First-principles data

Within LAK, YIG (yttrium iron garnet) is found to have an E_f of -2.65 eV/atom. In experiments on it, the formation enthalpy is -4980 kJ/mol (cubic garnet, powder, 298 K, oxide melt drop solution calorimetry). Within vdW-DF-cx, Lu₂O₃ (lutetium sesquioxide) in Ia3̄ is found to have an E_f of -3.67 eV/atom. Experimentally, it has a formation enthalpy of -1878.2 kJ/mol (cubic, 298 K). Within HSEsol, CeRu₄Sb₁₂ in Im3̄ is found to have an E_f of -0.52 eV/atom. TmAu₃ in Pmmn was studied in DFT (LDA), where its E_f equals -0.78 eV/atom.